Within N12, Na2BaSrP2 [#115] is found to have an E_form of -0.6 eV atom⁻¹.

Within PET-OMat-S (machine-learned potential), Zn3Pb2SiP6 [#5] is found to have an E_form of -0.1 eV atom⁻¹.

NaBa2TlI6 [R3] was studied in PBEsol+D3 (remark: doubtful: it includes the strain energy of another functional's geometry), where its E_form equals -1.8 eV atom⁻¹.

Within rev-vdW-DF2, TaSiSb [#129] is found to have an E_form of -0.2 eV atom⁻¹.

Within LAK, titanium(IV) nitride [#166] (remark: doubtful: it includes the strain energy of another functional's geometry) is found to have an E_form of -1.4 eV atom⁻¹.

Within N12, Cu2ZnTiS4 [I-42m] is found to have an E_form of -0.7 eV atom⁻¹.

CsRbZn2Sb2 [#164] was studied in PET-OMat-S (machine-learned potential), where its E_form equals -0.4 eV atom⁻¹.

When Ti3Al (P63/mmc) is measured, the formation enthalpy is -101.2 kJ/mol, or -0.26222 eV/atom (from fcc Al and alpha-Ti). trititanium aluminide [#59] was studied in DFT-r2SCAN, where its E_form equals -0.3 eV atom⁻¹.

PtCdAg2 [#187] was studied in SOGGA, where its E_form equals 0.0 eV atom⁻¹.

Pd6AgAu3Sn2 [#8] was studied in WC, where its E_form equals -0.3 eV atom⁻¹.

Ba2AuInO4 [#123] was studied in DFT-PBEsol, where its E_form equals -2.0 eV atom⁻¹.

Within DFT-HSE06, HfPtNiCu [#47] is found to have an E_form of -0.5 eV atom⁻¹.

Within r2SCAN+rVV10, PdCu2Sn4 [#166] is found to have an E_form of -0.1 eV atom⁻¹.

Within DFT-r2SCAN, Mg2ZrTaN4 [#10] is found to have an E_form of -1.4 eV atom⁻¹.

Within DFT-PBEsol, La5YAu4In2 [#107] is found to have an E_form of -0.7 eV atom⁻¹.

GaAl4As5 [#8] was studied in AM05 (remark: doubtful: it includes the strain energy of another functional's geometry), where its E_form equals -0.4 eV atom⁻¹.

Within DFT-r2SCAN, CoNiCuGa2 [#156] is found to have an E_form of -0.1 eV atom⁻¹.

Within DFT-PBEsol, Rh2AgZn3 [#123] is found to have an E_form of -0.3 eV atom⁻¹.

Hf2Pd2LiAg [#38] was studied in BEEF-vdW, where its E_form equals -0.4 eV atom⁻¹.

Measurements on ZrCo2 (Fd-3m) find a formation enthalpy of -107 kJ/mol (298 K, direct synthesis calorimetry). C15 ZrCo2 [Fd-3m] was studied in DFT-HSE06 (remark: doubtful: it includes the strain energy of another functional's geometry), where its E_form equals 0.2 eV atom⁻¹.

Cd2Zn4SeTe5 [#156] was studied in PET-OMAD-S (machine-learned potential), where its E_form equals -0.4 eV atom⁻¹.

Ga3AlAs4 [#6] was studied in PET-OMat-S (machine-learned potential), where its E_form equals -0.4 eV atom⁻¹.

NaIrS2 [R3m] was studied in DFT-PBEsol, where its E_form equals -0.7 eV atom⁻¹.

Ba2GaO3Br [P4/nmm] was studied in DFT-r2SCAN, where its E_form equals -2.6 eV atom⁻¹.

LaCuAl [P-62m] was studied in vdW-DF-cx (remark: doubtful: it includes the strain energy of another functional's geometry), where its E_form equals -0.3 eV atom⁻¹.

CaLaS2 [R-3m] was studied in DFT-PBEsol, where its E_form equals -2.2 eV atom⁻¹.

Ta2NbIr [#40] was studied in DFT-r2SCAN, where its E_form equals -0.5 eV atom⁻¹.

Within MS2, PbSn3Se4 [#65] (remark: doubtful: it includes the strain energy of another functional's geometry) is found to have an E_form of -0.4 eV atom⁻¹.

Within DFT (LDA), BaCaAu4Si4 [#65] (remark: doubtful: it includes the strain energy of another functional's geometry) is found to have an E_form of -0.5 eV atom⁻¹.

La2AgAuIn2Ga4 [#5] was studied in SevenNet-0 (machine-learned potential), where its E_form equals -0.5 eV atom⁻¹.

Within DFT-HSE06, Mg2In [#59] (remark: doubtful: it includes the strain energy of another functional's geometry) is found to have an E_form of -0.1 eV atom⁻¹.

Within DFT (LDA), Na3SbTe3 [R3m] is found to have an E_form of -0.6 eV atom⁻¹.